1. β-Ni2As2O7: r²SCAN compression modulus 136 GPa
2. orthorhombic VCoSi (space group Pnma): r²SCAN compression modulus 194 GPa
3. In2Si2O7 (space group Fd-3m): r²SCAN compression modulus 263 GPa
4. triclinic Ga2Si2O7 (space group P-1): r²SCAN compression modulus 137 GPa
5. ZrOsBe4 (space group F-43m): r²SCAN compression modulus 185 GPa
6. tetragonal Mn6Ga2N (space group P4/mmm): r²SCAN compression modulus 87 GPa
7. Rb2CuVS4 (space group Fddd): r²SCAN compression modulus 22 GPa
8. orthorhombic ordered AlAs0.25P0.75 (space group Amm2): r2SCAN+rVV10 compression modulus 88 GPa
9. NaHoGeO4 (space group Pnma): r²SCAN compression modulus 100 GPa
10. PrPd3S4 (space group Pm-3n): r²SCAN compression modulus 111 GPa
11. tetragonal ZnGa2SiAs4 (space group I-42m): r2SCAN+rVV10 compression modulus 77 GPa
12. Mg7Tl5 (space group Cmmm): r2SCAN+rVV10 compression modulus 41 GPa
13. tetragonal Ce2O2Te (space group I4/mmm): r²SCAN compression modulus 71 GPa
14. Li2CdZnP2 (space group R3m): r²SCAN compression modulus 63 GPa
15. trigonal Mg2Ga2Se5 (space group P-3m1): r2SCAN+rVV10 compression modulus 40 GPa
16. tetragonal FeNi4Zn3 (space group P4/mmm): r²SCAN compression modulus 165 GPa
17. orthorhombic Hf2Ta3B6 (space group Cmmm): r²SCAN compression modulus 262 GPa
18. tetragonal Li3BN2 (space group I41/amd): r²SCAN compression modulus 74 GPa
19. trigonal La3Bi2S (space group P-3m1): r²SCAN compression modulus 59 GPa
20. cubic Pt3Bi2S2 (space group I213): r²SCAN compression modulus 82 GPa
21. Cd5Se4S (space group I-4m2): r²SCAN compression modulus 53 GPa
22. NdGa3 (space group P63/mmc): r²SCAN compression modulus 74 GPa
23. orthorhombic Fe4Ni5Zn (space group Pmmm): r²SCAN compression modulus 188 GPa
24. monoclinic Y5Pd2 (space group C2/c): r²SCAN compression modulus 55 GPa
25. hexagonal Y2In (space group P63/mmc): r²SCAN compression modulus 56 GPa
26. monoclinic Li7Mg5 (space group C2/m): r2SCAN+rVV10 compression modulus 24 GPa
27. tetragonal Hf2Bi (space group I4/mmm): r²SCAN compression modulus 83 GPa
28. LaSb3Se6 (space group P21/m): r2SCAN+rVV10 compression modulus 31 GPa
29. trigonal Hf2NbC3 (space group P-3m1): r²SCAN compression modulus 267 GPa
30. orthorhombic Y2CuTe (space group Cmcm): r2SCAN+rVV10 compression modulus 69 GPa
31. cubic Cu63Sn (space group Fm-3m): r²SCAN compression modulus 160 GPa
32. monoclinic SrGeO3 (space group P21/c): r²SCAN compression modulus 74 GPa; vs experimental value: SrGeO3 (Pm-3m): bulk modulus = 194 GPa (powder X-ray diffraction in a diamond anvil cell)